Simulation summary

## MnAgZnIn (P4mm)
LDA results
remark: doubtful: it relaxed to a cell whose proportions differ from the given one's by over 8%
net magnetization: 0.56 Bohr magnetons per atom

## Sc3C2 (R-3m), on the lattice of Sc3N2
HSE06 results
remark: without LO-TO splitting
maximum zone-center phonon frequency (no LO-TO splitting): 701 1/cm

## L12 Pt3Al, +1.6% biaxial strain in the (110) plane
r²SCAN results
volume per atom: 15.0 Å³/atom

## InGa2Se2 (R3m)
PBEsol results
volume per atom: 22.2 Å³/atom

## Ba2BiTaO6 (R-3), -2% biaxial strain in the (10-10) plane
PBEsol results
remark: without LO-TO splitting
maximum zone-center phonon frequency (no LO-TO splitting): 771 1/cm

## Sr2La2Ag2Se5S (C2/m)
r²SCAN results
directionally averaged hole effective mass (harmonic mean): 0.467 m0
Γ-point frequency of the computational cell's topmost phonon branch: 242.2 1/cm
mixing enthalpy with respect to C2/m SrLaAgSe3 and C2/m SrLaAgS3: 8.120 meV/atom

## CrPt2Pd (P4/mmm)
r²SCAN results
remark: without LO-TO splitting
maximum zone-center phonon frequency (no LO-TO splitting): 218 1/cm

## AlNbO4 (F-43m)
PBEsol results
volume per atom: 23.7 Å³/atom

## PbFCl-type ZrOS
LDA results
volume per atom: 13.1 Å³/atom
measured: ZrOS (P213): volume = 15.40 Å³/atom (diffraction)

## HfTaGaC (P-3m1), +1% biaxial strain in the (11-20) plane
rev-vdW-DF2 results
electronic DOS in a window of about ±0.2 eV centered on the Fermi energy: 0.288 states/eV per atom

## K2NaIrH6 (Fm-3m), -0.8% biaxial strain in the (110) plane
OFR2 results
volume per atom: 12.4 Å³/atom

## Zr8Co2NiPt (P422)
MS-PBEl results
volume per atom: 18.7 Å³/atom

## BaPdSiGe2 (I4mm)
MACE-MPA-0 (machine-learned potential) results
incompressibility: 65 GPa

## TiNiCu2 (P4/nmm)
MACE-MPA-0 (machine-learned potential) results
shear modulus (VRH average): 37.72 GPa
Hill-averaged Young's modulus: 104.1 GPa
elastic stiffness constant C11: 164.0 GPa
elastic stiffness constant C12: 154.9 GPa
elastic stiffness constant C13: 107.1 GPa
elastic stiffness constant C33: 241.4 GPa

## Hg4STe3 (Cm)
PET-OMat-S (machine-learned potential) results
formation energy per atom: -0.14 eV/atom

## Ta4C2PS (P-6m2)
HSEsol results
electronic DOS in a window of about ±0.2 eV centered on the Fermi energy: 0.280 states/eV per atom